First-principles data

Q: What does PET-OMat-S (machine-learned potential) give for the (1 1 0) face of intermetallic Y3ScIr4 [P4/mmm] (6.9 Å thick)?
A: The surface formation energy is 1.4 J/m².

Q: What does HSE06 hybrid DFT give for the N_O defect in Lu2O2S [P-3m1] (site fraction 1/12)?
A: The calculated max. energy gap near E_F is 2.523 eV, the calculated energy of the lowest unoccupied state relative to the highest occupied state is 1.392 eV, the total spin moment m_s of the cell is 1 μB and the maximum site-projected spin moment is 0.514 μB.
Experimentally, undoped Lu2O2S (P-3m1) has a band gap of 4.48 eV (powder, diffuse reflectance).

Q: What does r2SCAN+rVV10 give for the neutral Vac_Co defect in intermetallic Nb2IrCo3 [P63/mmc] (36-atom simulation cell) (remark: doubtful: the cells may be in different spin or electronic states, so their differences needn't come from the stated change)?
A: The D(E) averaged from about 0.4 eV below to about 0.4 eV above E_F is 1.121 states/eV per atom and the total spin moment m_s of the cell is 27.36 μB.

Q: What does GGA-PBEsol give for the (1 0 0) face of barium palladium copper antimonide BaPdCuSb2 [P4/nmm] (7.0 Å thick)?
A: The D(E) averaged from about 0.2 eV below to about 0.2 eV above E_F is 0.730 states/eV per atom.

Task: estimate the r2SCAN+SOC result for the strontium palladium phosphide SrPdP [P63/mmc] (remark: doubtful: it includes the strain energy of another functional's geometry).
Answer: heat of formation -1.1 eV atom⁻¹

Q: What does r2SCAN meta-GGA give for the (1 0 0) face of Ba4PBiO [I4mm] (7.7 Å thick)?
A: The average nearest-neighbor distance ⟨d_NN⟩ is 2.864 angstrom, the extent of the slab's atomic coordinates along the surface normal is 5.864 angstrom and the minimum interatomic distance is 2.528 angstrom.

Q: What does GGA-PBEsol give for the neutral Zn_Cu defect in intermetallic CaCu2Zn3 [P6/mmm] (36-atom simulation cell)?
A: The D(E) averaged from about 0.4 eV below to about 0.4 eV above E_F is 0.438 states/eV per atom.

Q: What does HSE06 hybrid DFT give for the (10-10) face of lanthanum silver aluminum germanide La3AgAl3Ge2 [P-62m] (12.6 Å thick)?
A: The D(E) averaged from about 0.2 eV below to about 0.2 eV above E_F is 0.354 states/eV per atom.

Task: estimate the PET-OMat-S (machine-learned potential) result for TaV4Ga3 [Immm].
Answer: heat of formation -0.2 eV atom⁻¹

Q: What does MACE-MPA-0 (machine-learned potential) give for Co4NiCu [P3m1]?
A: The V/N is 11 Å^3/atom.

Task: estimate the DFT-LDA result for the Ge_Al defect (site 3 of 3) in indium gallium aluminum phosphide In4GaAl3P8 [Pm] (site fraction 1/6) (remark: doubtful).
Answer: total spin moment m_s of the cell 0.399 μB and maximum site-projected spin moment 0.048 μB

Task: estimate the r2SCAN meta-GGA result for the P_O defect (site 2 of 4) in alpha-V2Cu3O8 [P-1] (site fraction 1/16) (remark: doubtful).
Answer: substitution energy E_sub 3.4 eV

Task: estimate the HSE06 hybrid DFT result for CuAsO2 [C2].
Answer: calculated bandgap 3.3 eV

Task: estimate the GW (G₀W₀@HSE06) result for the Sr_Ba defect (8-fold site) in barium scandium oxide Ba2Sc2O5 [P4/mmm] (site fraction 1/8).
Answer: calculated max. energy gap near E_F 3.331 eV and calculated energy of the lowest unoccupied state relative to the highest occupied state 3.331 eV

Q: What does GGA-PBEsol give for Pb substituting for Al in Cu2ZnAlSe4 [I-42m] (1 in 4)?
A: The D(E) averaged from about 0.4 eV below to about 0.4 eV above E_F is 0.440 states/eV per atom.

Q: What does r2SCAN+SOC give for the Na_Nb defect in A15 Nb3Ge (site fraction 1/24)?
A: The D(E) averaged from about 0.4 eV below to about 0.4 eV above E_F is 0.870 states/eV per atom.

Q: What does PET-MAD-S 1.6 (machine-learned potential) give for the hafnium zirconium indium nitride HfZrIn2N4 [Imma]?
A: The transverse sound velocity v_t of the polycrystalline aggregate is 3.633 km/s and the Debye temperature from elastic constants is 518.9 K.

Task: estimate the HSE06 hybrid DFT result for the (1 1 0) face of intermetallic Ti2Mo2Ru [I4/mmm] (4.4 Å thick).
Answer: D(E) averaged from about 0.2 eV below to about 0.2 eV above E_F 0.664 states/eV per atom

Q: What does rVV10 give for the neutral Al_Pt defect in intermetallic RhPtAl2 [Cmmm] (32-atom simulation cell)?
A: The D(E) averaged from about 0.4 eV below to about 0.4 eV above E_F is 0.344 states/eV per atom.

Task: estimate the r2SCAN+rVV10 result for Y3NbFe8 [Cm].
Answer: D(E) averaged from about 0.4 eV below to about 0.4 eV above E_F 0.574 states/eV per atom, spin polarization around the Fermi energy -27.87 % and maximum site-projected spin moment 2.563 μB

Q: What does GGA-PBEsol give for the cadmium zinc sulfide Cd6ZnS7 [F222]?
A: The calculated max. energy gap near E_F is 1.087 eV and the calculated energy of the lowest unoccupied state relative to the highest occupied state is 1.087 eV.

Q: What does r2SCAN meta-GGA give for the (10-10) face of intermetallic PtAu [P63/mmc] (12.1 Å thick)?
A: The calculated bandgap is 0.0 eV.
As measured, bulk Au0.5Pt0.5 (alloy) has a band gap of 0 eV (metallic, no gap).

Task: estimate the r2SCAN meta-GGA result for S substituting for N in OsCd2C6N6 [P-31m] (1 in 18).
Answer: substitution energy E_sub 2.4 eV

Q: What does GGA-PBEsol give for the barium europium nickel oxide BaEu2NiO5 [Immm]?
A: The D(E) averaged from about 0.2 eV below to about 0.2 eV above E_F is 1.673 states/eV per atom, the spin polarization around the Fermi energy is 94.45 % and the maximum site-projected spin moment is 6.216 μB.

Q: What does GGA-PBEsol give for the Pb_Ge defect (site 2 of 3) in calcium platinum nickel germanide Ca2Pt3NiGe4 [C222] (site fraction 1/12)?
A: The D(E) averaged from about 0.4 eV below to about 0.4 eV above E_F is 0.523 states/eV per atom.

Q: What does r2SCAN meta-GGA give for the neutral Vac_Ag defect in strontium silver gallium germanide SrAg2GaGe [I4mm] (25-atom simulation cell)?
A: The average outward breathing displacement of the defect's nearest neighbours is -0.046 angstrom and the largest displacement magnitude among host-lattice atoms is 0.159 angstrom.

Task: estimate the PET-OMat-S (machine-learned potential) result for Pb4S2SeTe [C2/m].
Answer: min. optical phonon freq. at Γ (imag. as negative) 10.06 cm^-1

Task: estimate the r2SCAN+D3(BJ)-ATM result for Al15In8GeAs20Sb4 [P3m1] (remark: doubtful: the moment doesn't fit the electron count, so bands are partly filled on this k-mesh).
Answer: maximum site-projected spin moment 0.098 μB

Q: What does GGA-PBEsol give for the neutral Te_In defect (next to 6 Te) in indium mercury telluride In2HgTe2 [P-1] (30-atom simulation cell)?
A: The D(E) averaged from about 0.4 eV below to about 0.4 eV above E_F is 0.376 states/eV per atom.

Task: estimate the BLYP result for the (110) surface of ScPt2In [Fm-3m] (9.2 Å film).
Answer: D(E) averaged from about 0.2 eV below to about 0.2 eV above E_F 0.439 states/eV per atom

Task: estimate the HSE06@PBE result for the (1 1 0) face of LaSO [Cmce] (8.0 Å thick).
Answer: valence band maximum below the vacuum level 4.4 eV

Task: estimate the HSE06 hybrid DFT result for the Mo_Sc defect in monoclinic wolframite NbScO4 (site fraction 1/4).
Answer: cell parameter a 4.789 angstrom, b 5.695 angstrom, c-axis lattice parameter 5.097 angstrom, mean distance between the dopant and its 6 nearest neighbours 2.103 angstrom and ΔV_atom/V_atom 0.217 %